Computed values

According to SCAN, In2NAs in P-4m2 has a density of states within about 0.2 eV of the Fermi energy of 0.093 states/eV per atom.
At the DFT-PBE level, AgCu5Sn2 in Pm (-2% biaxial strain in the (010) plane) (remark: doubtful) shows a density of states within about 0.2 eV of the Fermi energy of 0.264 states/eV per atom.
According to DFT-PBEsol, Hf4CN3 in Pm-3m (at 7.5 GPa) has a density of states within about 0.2 eV of the Fermi energy of 0.254 states/eV per atom, an elastic modulus C12 of 116.6 GPa and an elastic modulus C44 of 156.6 GPa.
At the DFT (LDA) level, CePtSi2 in Cmcm shows a density of states within about 0.2 eV of the Fermi energy of 1.472 states/eV per atom, a spin polarisation near the Fermi level of 28.31 % and a largest single-site spin moment (m_max) of 0.167 Bohr magnetons. Experiment gives CePtSi2 (Cmcm) an ordered moment of 0.45 μB (CeNiGe2-type orthorhombic, powder, for Ce, 0.3 K, neutron diffraction).
According to DFT (r2SCAN), Ru9Pt in P-6m2 (-1.5% biaxial strain in the (10-10) plane, other dimensions held) has a density of states within about 0.2 eV of the Fermi energy of 0.809 states/eV per atom and a mean biaxial stress (tension positive) of -12.95 GPa.
At the SCAN level, B4N3As in Pmm2 shows a density of states within about 0.2 eV of the Fermi energy of 0.014 states/eV per atom.
At the DFT (LDA) level, CaHfPt2 in Amm2 (on the lattice of BaHfPt2) shows a density of states within about 0.2 eV of the Fermi energy of 0.558 states/eV per atom and an average Fermi velocity of 4.844 10⁵ m/s.
At the DFT-PBE level, FeCuZn4 in P6/mmm shows a density of states within about 0.2 eV of the Fermi energy of 0.516 states/eV per atom, a spin polarisation near the Fermi level of -57.75 % and a largest single-site spin moment (m_max) of 2.352 Bohr magnetons.
At the PW91 level, Ga in Cmce (-2.4% uniaxial strain along [010]) shows a density of states within about 0.2 eV of the Fermi energy of 0.230 states/eV per atom.
At the DFT-PBE level, Ru3Ir2Co in C2/m (+1% biaxial strain in the (100) plane) shows a density of states within about 0.2 eV of the Fermi energy of 1.066 states/eV per atom, a spin polarisation near the Fermi level of -2.23 % and a largest single-site spin moment (m_max) of 0.810 Bohr magnetons.
At the optB88-vdW level, Nb4W3Mo in Pm (-1.5% biaxial strain in the (001) plane) shows a density of states within about 0.2 eV of the Fermi energy of 0.591 states/eV per atom.
According to DFT (r2SCAN), InBAs2 in P-4m2 (+3% biaxial strain in the (001) plane) has a density of states within about 0.2 eV of the Fermi energy of 0.016 states/eV per atom, an elastic strain energy of 14.96 meV atom⁻¹ and a mean biaxial stress (tension positive) of 3.781 GPa.
At the DFT-PBE level, TaMoN in P4/nmm shows a density of states within about 0.2 eV of the Fermi energy of 0.264 states/eV per atom.
According to DFT-PBEsol, Sr2LaIn in Fm-3m has a density of states within about 0.2 eV of the Fermi energy of 1.529 states/eV per atom and an average Fermi velocity of 2.232 10⁵ m/s.
According to DFT (r2SCAN), ordered Ti0.5Zr0.5Ge in Cmmm (at 5 GPa) has a density of states within about 0.2 eV of the Fermi energy of 0.399 states/eV per atom and an average Fermi velocity of 3.871 10⁵ m/s.
According to DFT (LDA), InGaSe3 in R32 has a density of states within about 0.2 eV of the Fermi energy of 0.128 states/eV per atom, a Hill shear modulus of 19.57 GPa, an aggregate Young's modulus Y (VRH) of 53.90 GPa, an elastic modulus C11 of 113.0 GPa, an elastic modulus C12 of 68.82 GPa and an elastic modulus C13 of 47.27 GPa.
According to rev-vdW-DF2, ordered CoPS1.5Se1.5 in R3 has a density of states within about 0.2 eV of the Fermi energy of 0.213 states/eV per atom.
According to DFT-PBE, Hf3Nb4 in Fmm2 (-1.5% uniaxial strain along [010], other dimensions held) has a density of states within about 0.2 eV of the Fermi energy of 1.554 states/eV per atom, an elastic strain energy of 3.315 meV atom⁻¹ and a longitudinal stress in uniaxial tension (+) or compression (−) of -2.779 GPa.
According to revPBE, LiAg2H6 in P321 has a density of states within about 0.2 eV of the Fermi energy of 0.116 states/eV per atom.
At the TPSS level, KTiPCl in R3m (-4.5% uniaxial strain along [0001]) shows a density of states within about 0.2 eV of the Fermi energy of 0.360 states/eV per atom, an average Fermi velocity of 0.802 10⁵ m/s, a spin polarisation near the Fermi level of 97.98 % and a largest single-site spin moment (m_max) of 0.786 Bohr magnetons.
According to DFT-PBEsol, SnGe2Si5 in P3m1 (+1.6% biaxial strain in the (0001) plane) has a density of states within about 0.2 eV of the Fermi energy of 0.115 states/eV per atom.
At the LDA (VWN) level, IrCo2Ag in P4/mmm (on the lattice of TaCo2Ag) shows a density of states within about 0.2 eV of the Fermi energy of 1.536 states/eV per atom, an average Fermi velocity of 2.359 10⁵ m/s, a spin polarisation near the Fermi level of -67.81 % and a largest single-site spin moment (m_max) of 1.814 Bohr magnetons.
At the BLYP level, C54 TiSi2 in Fddd shows a density of states within about 0.2 eV of the Fermi energy of 0.362 states/eV per atom.
According to r²SCAN+rVV10, RuMoN2 in R-3m (at 2 GPa) has a density of states within about 0.2 eV of the Fermi energy of 0.716 states/eV per atom and an average Fermi velocity of 4.475 10⁵ m/s.
At the DFT-PBE level, ZrTi3N4 in R-3m (+1.6% biaxial strain in the (0001) plane) shows a density of states within about 0.2 eV of the Fermi energy of 0.404 states/eV per atom.
According to DFT (r2SCAN), MnFe2NiB2 in Fmm2 (+5.4% shear strain between [100] and [010]) has a density of states within about 0.2 eV of the Fermi energy of 0.549 states/eV per atom, a spin polarisation near the Fermi level of -10.74 % and a largest single-site spin moment (m_max) of 2.541 Bohr magnetons.
At the DFT (LDA) level, TiMoSe4 in P-6m2 (-0.75% uniaxial strain along [0001]) (remark: doubtful) shows a density of states within about 0.2 eV of the Fermi energy of 0.237 states/eV per atom.
At the WC level, FeB2 in P6/mmm (+2.4% uniaxial strain along [0001]) shows a density of states within about 0.2 eV of the Fermi energy of 0.797 states/eV per atom, an average Fermi velocity of 2.807 10⁵ m/s, a spin polarisation near the Fermi level of -57.38 % and a largest single-site spin moment (m_max) of 0.651 Bohr magnetons.
According to rSCAN, MgIn2O4 in I4/mmm has a density of states within about 0.2 eV of the Fermi energy of 0.065 states/eV per atom.
At the DFT (r2SCAN) level, HfZrSnS6 in P3m1 (at 4 GPa) shows a density of states within about 0.2 eV of the Fermi energy of 0.389 states/eV per atom.
According to rev-vdW-DF2, rutile VO2 in P42/mnm has a density of states within about 0.2 eV of the Fermi energy of 0.529 states/eV per atom, a spin polarisation near the Fermi level of 90.83 % and a largest single-site spin moment (m_max) of 1.027 Bohr magnetons.
At the DFT (LDA) level, Cd2SeTe in R-3m shows a density of states within about 0.2 eV of the Fermi energy of 0.335 states/eV per atom and an average Fermi velocity of 4.892 10⁵ m/s.